Calculations on Sc16RuMo7O48 (space group Fmmm) with DFT-HSE06 yield a computed VBM–CBM gap of 1.30 eV.

With GW (G0W0@r2SCAN), we obtain for BiSbS3 (space group Pnma) (start: r²SCAN) a computed VBM–CBM gap of 1.64 eV.

Experimentally, Ba3GeO (Pnma) has a band gap of 0.58 eV (orthorhombic inverse perovskite, ceramic, 300 K, diffuse reflectance). With DFT-HSE06, we obtain for Ba3GeO (space group Pnma) a computed VBM–CBM gap of 0.60 eV.

Calculations on MgIn2GeN4 (space group I-42m) with TASK yield a computed VBM–CBM gap of 1.89 eV.

Experiment gives SrSiN2 (P21/c) an optical gap of 4.2 eV (roughly, at an unstated temperature). With DFT-HSE06, we obtain for SrSiN2 (space group P21/c) a computed VBM–CBM gap of 4.12 eV.

Calculations on GeSeS (space group I212121) with G0W0 with spin-orbit coupling yield a computed VBM–CBM gap of 3.13 eV.

Calculations on Cs8Hg7MnH8F48 (space group Cm) with DFT-r2SCAN yield a computed VBM–CBM gap of 0.15 eV.

Calculations on Rb2PdSe2 (space group Immm) with DFT-HSE06 yield a computed VBM–CBM gap of 1.83 eV.

With DFT-HSE06, we obtain for LiLaSe2 (space group P21/c) a computed VBM–CBM gap of 2.21 eV.

With an optimally tuned hybrid with spin-orbit coupling, we obtain for Sr4Hf3SnO12 (space group P-1) a computed VBM–CBM gap of 6.79 eV.

Calculations on Ca2Ti3O8 (space group C2/m) (start: r²SCAN) with GW (G0W0@r2SCAN) yield a computed VBM–CBM gap of 4.89 eV.

With DFT-HSE06, we obtain for BaGe7N10 (space group Pc) a computed VBM–CBM gap of 3.82 eV.

With G0W0 with spin-orbit coupling, we obtain for Bi3AlS6 (space group Cmc21) a computed VBM–CBM gap of 1.64 eV.

Calculations on ordered GaAs0.875P0.125 (space group F-43m) with DFT-HSE06 yield a computed VBM–CBM gap of 1.50 eV.

With DFT-HSE06, we obtain for Na2BaHg2O4 (space group P4/nbm) a computed VBM–CBM gap of 3.18 eV.

Calculations on Gd2HfN3 (space group P-3m1) with DFT-r2SCAN yield a computed VBM–CBM gap of 0.00 eV.